Calculated properties

DFT (r2SCAN) predicts that Sn substituting for Sb in Nb6BiSb [Pm-3] (1 in 4) has a substitution energy of 0.46 eV.

DFT (LDA) gives iridium-site copper (Cu_{Ir}) in PdCoIr2Si8 [Cmmm] (1/4 substitution) a substitution energy of 1.88 eV.

DFT-PBE predicts that Sc3AlGa2N6 [C2/m] has a density of 5.109 g/cm³, a mean distance to the nearest neighbour of 2.145 Å, a lattice constant a of 5.396 Å, a lattice constant b of 9.341 Å, a lattice constant c of 5.286 Å and a β of the conventional cell of 109.9 °.

DFT-PBE gives ordered GaAs0.5P0.5 [Cm] a theoretical smallest direct gap of 1.006 eV. As measured, GaAs0.5P0.5 (alloy, F-43m) has a smallest direct gap of 2.04 eV (polycrystal, 1e+17 carriers per cm³, 300 K, electroreflectance).

hybrid DFT (HSE06) gives Ta substituting for Mo in a sheet of MoS2 (1 in 12) an ionization potential of 6.26 eV.

DFT-PBEsol predicts that ordered Ta0.5Nb0.5N [P-6m2] has a density of states within about 0.4 eV of the Fermi level of 0.095 states/eV per atom.

PET-OMat-S (machine-learned potential) gives the neutral silicon self-interstitial (Si_{i}) in Li15Si4 [I-43d] (supercell size: 38 atoms, chemical potential limit: Li-rich) a defect formation energy of 1.37 eV.

DFT-PBE predicts that antimony-site germanium (Ge_{Sb}) in Na3SbO4 [P-43n] (1/4 substitution) (remark: doubtful: it includes the strain energy of another functional's geometry) has a substitution energy of -0.21 eV.

DFT-PBEsol gives PdNiSi2(001) surface [P21/m] (slab thickness = 11.7 Å) a work function of 4.61 eV.

DFT (r2SCAN) gives ordered In0.2Ga0.8P(010) surface [Cm] (slab thickness = 7.8 Å) an ionization potential of 5.57 eV.

hybrid DFT (HSE06) gives a neutral missing tellurium atom (v_{Te}) (site 1 of 4) in ZrGeTe4 [Cmc21] (calculated in a cell of 36 atoms) a theoretical widest gap near the Fermi level of 1.174 eV and a theoretical gap between filled and empty levels of 1.174 eV. In experiments on undoped ZrGeTe4 (Cmc21), the band gap is 0.5 eV (photoresponse onset).

PBE+D3(BJ) predicts that ZrSnTe4 [P2/m] has a mean spacing of the layers of 6.343 Å.

DFT-PBEsol gives hcp Al(10-10) surface [P63/mmc] (slab thickness = 14.8 Å) a surface energy of 0.98 J/m². Experiment gives Al (Fm-3m) a mean surface energy of 1.14 J/m² (at 23-32% of melting temperature, possibly oxidized surface, void annealing).

DFT-PBE predicts that marcasite FeTe2 has an energy of formation of -0.19 eV per atom. Experiment gives it a formation enthalpy of -17.2 kcal/mol (298 K).

EAM (force field) gives FeCoNi2 [Pmmm] (remark: without LO-TO splitting) a top optical phonon of 311 cm⁻¹.

DFT-PBEsol predicts that CoNiSi2 [P21] has a shortest distance between two atoms of 2.299 Å.

PBE+D3(BJ) predicts that a free-standing 2D crystal of HfTe2 [P-3m1] (5-layer stack) has a mean distance to the nearest neighbour of 2.872 Å, a height between the outermost atoms of 30.00 Å and a mean spacing of the layers of 6.598 Å.

DFT (r2SCAN) gives Cu2SnS3(010) surface [Cc] (slab thickness = 17.5 Å) a surface energy of 0.51 J/m².

PET-OMAD-S (machine-learned potential) gives K5Ca2Bi3(100) surface [I4/mmm] (slab thickness = 11.3 Å) a surface energy of 0.31 J/m².

DFT (LDA) predicts that a neutral missing lithium atom (v_{Li}) in KLiHfN2 [Pmm2] (30-atom host supercell, chemical potentials taken from the elemental phases) (remark: doubtful: it includes the strain energy of another functional's geometry) has a defect formation energy of 3.16 eV.

PBE0@PBE predicts that a free-standing 2D crystal of ordered InSe0.5S0.5 [C2/m] (1-layer) has a theoretical band gap of 3.28 eV.

revPBE predicts that MnP-type NiGe(001) surface (slab thickness = 8.6 Å) (remark: doubtful: it includes the strain energy of another functional's geometry) has a surface energy of 1.24 J/m².

DFT-PBE predicts that antiperovskite Sc3InC [Pm-3m] has a density of states within about 0.4 eV of the Fermi level of 0.311 states/eV per atom, a shear modulus (Hill average) of 82.34 GPa, a Young's modulus (Hill average) of 193.1 GPa, an elastic constant C11 of 212.2 GPa, an elastic constant C12 of 41.18 GPa and an elastic constant C44 of 80.29 GPa.

DFT-PBE gives C54 TiSi2(001) surface (slab thickness = 10.7 Å) a density of states within about 0.2 eV of the Fermi level of 0.591 states/eV per atom.

DFT-PBEsol predicts that rock-salt InN(110) surface [Fm-3m] (slab thickness = 11.5 Å) has a surface energy of 1.69 J/m².

MACE-MPA-0 (machine-learned potential) gives a neutral missing selenium atom (v_{Se}) (next to 2 Pb and 4 Sn) in SnPbSe2 [P4/mmm] (32-atom host supercell, chemical potentials taken from the elemental phases) a defect formation energy of 2.00 eV.

PW91 gives a free-standing 2D crystal of HfNBr an electron affinity of 3.89 eV.

DFT (r2SCAN) gives ordered Ca0.75Sr0.25(111) surface [Pm-3m] (slab thickness = 12.9 Å) a mean distance to the nearest neighbour of 3.951 Å, a distance between the film's outermost nuclei of 10.03 Å and a shortest distance between two atoms of 3.928 Å.

HSEsol gives a free-standing 2D crystal of WS2 [P63/mmc] (2-layer stack) a theoretical band gap of 1.92 eV. In the lab, WS2 (P63/mmc) shows an optical gap of 2.14 eV (monolayer, 298 K, direct).

DFT-PBEsol gives the (110) surface of rutile SnO2 [P42/mnm] (13.5 Å film) a surface energy of 1.16 J/m².

PET-OMat-S (machine-learned potential) predicts that Zr2PtNi(010) surface [Amm2] (slab thickness = 8.4 Å) has a surface energy of 1.64 J/m².

DFT (LDA) predicts that Li2PdGa(110) surface [F-43m] (slab thickness = 6.4 Å) has a work function of 3.85 eV.